Computed values

Formula	Symmetry	System	Functional	Remark	Result	experimental value
tetragonal CeRhCd₂In₃	P4̄m2	-	PET-OMat-S (machine-learned potential)	-	polycrystalline shear modulus in the Voigt-Reuss-Hill approximation 35.09 GPa; Young's modulus (Voigt–Reuss–Hill average) 89.31 GPa; stiffness matrix element C11 109.8 GPa; stiffness matrix element C12 40.89 GPa; stiffness matrix element C13 46.51 GPa; stiffness matrix element C33 101.8 GPa	-
atokite (Pd₃Sn)	-	-	GGA-PBE	-	polycrystalline shear modulus in the Voigt-Reuss-Hill approximation 56.92 GPa; Young's modulus (Voigt–Reuss–Hill average) 151.6 GPa; stiffness matrix element C11 207.2 GPa; stiffness matrix element C12 121.5 GPa; stiffness matrix element C44 68.83 GPa; ν (Hill average) 0.332	-
Ta3Nb2C5	C2/m	-	PET-OMat-S (machine-learned potential)	-	polycrystalline shear modulus in the Voigt-Reuss-Hill approximation 174.6 GPa; Young's modulus (Voigt–Reuss–Hill average) 439.1 GPa; ν (Hill average) 0.258; polycrystalline longitudinal sound velocity 6.797 km/s; vt (polycrystal) 3.884 km/s; Debye temperature from elastic constants 572.3 K	-
CdTiH3F3	Pmmm	-	SevenNet-l3i5 (machine-learned potential)	doubtful: it relaxed to a cell whose proportions differ from the given one's by over 8%	polycrystalline shear modulus in the Voigt-Reuss-Hill approximation 13.80 GPa; Young's modulus (Voigt–Reuss–Hill average) 35.53 GPa	-
NbTaCo2	P4/mmm	-	SevenNet-0 (machine-learned potential)	-	polycrystalline shear modulus in the Voigt-Reuss-Hill approximation 18.99 GPa; Young's modulus (Voigt–Reuss–Hill average) 54.96 GPa; stiffness matrix element C11 200.2 GPa; stiffness matrix element C12 158.7 GPa; stiffness matrix element C13 155.8 GPa; stiffness matrix element C33 217.2 GPa	-
hexagonal ErNbInC	P6₃mc	-	SevenNet-0 (machine-learned potential)	-	polycrystalline shear modulus in the Voigt-Reuss-Hill approximation 35.77 GPa; Young's modulus (Voigt–Reuss–Hill average) 97.32 GPa; stiffness matrix element C11 155.3 GPa; stiffness matrix element C12 83.81 GPa; stiffness matrix element C13 94.54 GPa; stiffness matrix element C33 200.4 GPa	-
spinel Sn3N4	Fd-3m	-	SevenNet-l3i5+D3(BJ) (machine-learned potential)	-	polycrystalline shear modulus in the Voigt-Reuss-Hill approximation 78.47 GPa; Young's modulus (Voigt–Reuss–Hill average) 203.2 GPa; stiffness matrix element C11 239.6 GPa; stiffness matrix element C12 127.8 GPa; stiffness matrix element C44 98.48 GPa	shear modulus = 64 GPa (γ, spinel, nanoindentation)
monoclinic NbTiRu₂O₈	P2/m	-	PET-MAD-S 1.6 (machine-learned potential)	-	polycrystalline shear modulus in the Voigt-Reuss-Hill approximation 83.77 GPa; Young's modulus (Voigt–Reuss–Hill average) 222.8 GPa; ν (Hill average) 0.330; polycrystalline longitudinal sound velocity 7.396 km/s; vt (polycrystal) 3.729 km/s; Debye temperature from elastic constants 562.9 K	-
rhombohedral ordered InGa₀.₅Al₀.₅Se₃	R3	-	GGA-PBEsol	-	polycrystalline shear modulus in the Voigt-Reuss-Hill approximation 21.69 GPa; Young's modulus (Voigt–Reuss–Hill average) 58.99 GPa; stiffness matrix element C11 111.1 GPa; stiffness matrix element C12 63.95 GPa; stiffness matrix element C13 44.47 GPa; stiffness matrix element C33 106.9 GPa	-
cubic PbSe	Fm3̄m	fixed PbS cell	GGA-PBEsol	-	polycrystalline shear modulus in the Voigt-Reuss-Hill approximation 36.01 GPa; Young's modulus (Voigt–Reuss–Hill average) 94.24 GPa; stiffness matrix element C11 212.2 GPa; stiffness matrix element C12 16.83 GPa; stiffness matrix element C44 15.65 GPa; ν (Hill average) 0.308	unstrained PbSe (Fm-3m): shear modulus = 26.2 GPa (isotropic average of measured elastic constants), Young's modulus = 64.3 GPa (polycrystal, PECS sintered, resonant ultrasound spectroscopy); unstrained PbSe (cubic, Fm-3m): C11 = 117.8 GPa (single crystal, 298 K), C12 = 19 GPa, C44 = 15.53 GPa (single crystal, 298 K); unstrained PbSe (rock salt, Fm-3m): Poisson's ratio = 0.29 (ultrasonic sound velocity)
cubic ordered ZnTe₀.₇₅Se₀.₂₅	Pm3̄m	-	SevenNet-l3i5 (machine-learned potential)	-	polycrystalline shear modulus in the Voigt-Reuss-Hill approximation 25.51 GPa; Young's modulus (Voigt–Reuss–Hill average) 66.66 GPa; stiffness matrix element C11 94.40 GPa; stiffness matrix element C12 38.99 GPa; stiffness matrix element C44 24.14 GPa	-
cubic ordered CsI₀.₅Br₀.₅	Fm3̄m	-	WC	-	polycrystalline shear modulus in the Voigt-Reuss-Hill approximation 7.43 GPa; Young's modulus (Voigt–Reuss–Hill average) 19.14 GPa; stiffness matrix element C11 29.29 GPa; stiffness matrix element C12 7.88 GPa; stiffness matrix element C44 5.80 GPa	-
rock-salt YN	Fm3̄m	-	r²SCAN	-	polycrystalline shear modulus in the Voigt-Reuss-Hill approximation 128.7 GPa; Young's modulus (Voigt–Reuss–Hill average) 308.2 GPa; stiffness matrix element C11 335.7 GPa; stiffness matrix element C12 87.25 GPa; stiffness matrix element C44 131.7 GPa	-
orthorhombic Ni₃Au₂Cd₃	Pmmm	-	GGA-PBE	-	polycrystalline shear modulus in the Voigt-Reuss-Hill approximation 41.40 GPa; Young's modulus (Voigt–Reuss–Hill average) 111.2 GPa	-
Ta2VN3	Pmn21	-	PET-OMat-S (machine-learned potential)	-	polycrystalline shear modulus in the Voigt-Reuss-Hill approximation 219.4 GPa; Young's modulus (Voigt–Reuss–Hill average) 540.5 GPa	-
Ag	-	-	CHGNet 0.3.0 (machine-learned potential)	-	polycrystalline shear modulus in the Voigt-Reuss-Hill approximation 16.85 GPa; Young's modulus (Voigt–Reuss–Hill average) 46.97 GPa; stiffness matrix element C11 87.57 GPa; stiffness matrix element C12 66.98 GPa; stiffness matrix element C44 23.43 GPa; ν (Hill average) 0.394	shear modulus = 30.3 GPa (fcc), Young's modulus = 75.8 GPa (fcc), C11 = 122 GPa (cubic, single crystal, 298 K, adiabatic), C12 = 93 GPa (single crystal, 300 K), C44 = 45.4 GPa (cubic, 298 K), Poisson's ratio = 0.37 (fcc, 298 K)